{"compound": "tavorite-type VPO4F", "method": "TASK", "largest on-site spin moment [Bohr magnetons]": 1.121}
{"compound": "TiFeIrGa", "space_group": "F-43m", "system": "Pt substituting for Ir, 1 in 8", "method": "SCAN+rVV10", "total magnetization of the cell [Bohr magnetons]": 1.001, "largest on-site spin moment [Bohr magnetons]": 0.597}
{"compound": "MgYPt4Al2 (11-20)", "space_group": "#166", "system": "thickness t = 6.4 Å", "method": "DFT-r2SCAN", "mean nearest-neighbour (NN) spacing [Å]": 2.582, "film thickness t from the outermost nuclear positions [Å]": 5.119, "smallest interatomic separation [Å]": 2.489}
{"compound": "TaRu2Rh", "space_group": "#123", "system": "Ta(Rh)^0, 32-atom supercell, referenced to the pure elements", "method": "PET-OMat-S (machine-learned potential)", "E_f [eV]": 0.78}
{"compound": "Na3CoO2", "space_group": "#136", "system": "Mg(Na) (11-fold site), on 1 of 24 sublattice sites", "method": "HLE16", "total magnetization of the cell [Bohr magnetons]": 17, "largest on-site spin moment [Bohr magnetons]": 2.003}
{"compound": "Na3Li2RuO4", "space_group": "#5", "method": "SevenNet-0 (machine-learned potential)", "cell volume per atom [A^3/atom]": 13.5}
{"compound": "wurtzite-derived Zn3WN4", "method": "DFT (LDA)", "computed largest energy gap near the Fermi level [eV]": 2.616, "computed occupied-unoccupied gap [eV]": 2.616, "expt.": "band gap 4.0 eV (powder, diffuse reflectance)"}
{"compound": "Zr4VCN4 (110)", "space_group": "#107", "system": "thickness t = 9.0 Å", "method": "DFT-r2SCAN", "mean density of states in a window of roughly ±0.2 eV centred on E_F [states/eV per atom]": 0.285, "spin polarisation near the Fermi level [%]": 31.33, "largest on-site spin moment [Bohr magnetons]": 1.694}
{"compound": "LaCu3Ge2 (10-10)", "space_group": "#194", "system": "thickness t = 3.5 Å", "method": "HSE12", "remark": "doubtful", "mean density of states in a window of roughly ±0.2 eV centred on E_F [states/eV per atom]": 0.307}
{"compound": "InSbS2", "space_group": "Cm", "method": "rVV10", "cell volume per atom [A^3/atom]": 26.6}
{"compound": "AuCu3-type UAl3", "system": "U(i)^0, 32-atom supercell", "method": "DFT-PBEsol", "maximum host-atom displacement [Å]": 2.906}
{"compound": "BaSr2CaSe4", "space_group": "#10", "system": "Sb(Se) (next to 2 Ba, 1 Ca and 3 Sr), on 1 of 16 sublattice sites", "method": "DFT-r2SCAN", "total magnetization of the cell [Bohr magnetons]": 1, "largest on-site spin moment [Bohr magnetons]": 0.520}
{"compound": "CaWO4", "space_group": "C2/c", "method": "DFT-r2SCAN", "computed largest energy gap near the Fermi level [eV]": 4.486, "computed occupied-unoccupied gap [eV]": 4.486}
{"compound": "MgYNi2Si2 (11-20)", "space_group": "#164", "system": "thickness t = 8.1 Å", "method": "MGGAC", "mean density of states in a window of roughly ±0.2 eV centred on E_F [states/eV per atom]": 0.584}
{"compound": "Hf3Ta2S6Se4", "space_group": "#8", "method": "r²SCAN+D3(BJ)", "formation enthalpy [eV atom⁻¹]": -1.47}
{"compound": "NbWRu2O8", "space_group": "#47", "system": "V(Ru)^0 (site 1 of 2), 36-atom supercell", "method": "DFT-r2SCAN", "mean density of states in a window of roughly ±0.4 eV centred on E_F [states/eV per atom]": 0.516}
{"compound": "HfIrSn", "space_group": "F-43m", "system": "(110) surface, 8.9 Å film", "method": "optB88-vdW", "remark": "doubtful: it includes the strain energy of another functional's geometry", "surface energy γ [J/m^2]": 1.74}
{"compound": "In3Ga5P7As", "space_group": "Cm", "system": "neutral In vacancy (site 2 of 3), 32-atom cell, from the pure elements", "method": "MACE-MPA-0+D3(BJ) (machine-learned potential)", "E_f [eV]": 2.71}
{"compound": "avogadrite (KBF4)", "space_group": "Pnma", "system": "(100) surface, 4.3 Å film", "method": "rev-vdW-DF2", "electron affinity χ [eV]": 1.64}
{"compound": "TaNb3C2", "space_group": "Pmc21", "method": "AM05", "remark": "doubtful: it includes the strain energy of another functional's geometry", "E_mix (ref. Nb2C and Ta2C, both Pnma) [meV/atom]": 6.155}
{"compound": "ZrNi2Cu", "space_group": "#139", "method": "MACE-MPA-0 (machine-learned potential)", "compression modulus [GPa]": 156}
{"compound": "Hf3NbN4 (11-20)", "space_group": "#166", "system": "thickness t = 7.9 Å", "method": "DFT-r2SCAN", "workfunction [eV]": 3.64}
{"compound": "Hf3ZrS5Se3", "space_group": "P3m1", "system": "Bi substituting for Hf (site 2 of 3), 1 in 9", "method": "r²SCAN+D3(BJ)", "energy of substitution [eV]": 5.21}
{"compound": "MoSi2C3", "space_group": "#186", "system": "Cu(i)^0, 48-atom supercell", "method": "v2-sregTM", "mean density of states in a window of roughly ±0.4 eV centred on E_F [states/eV per atom]": 0.336}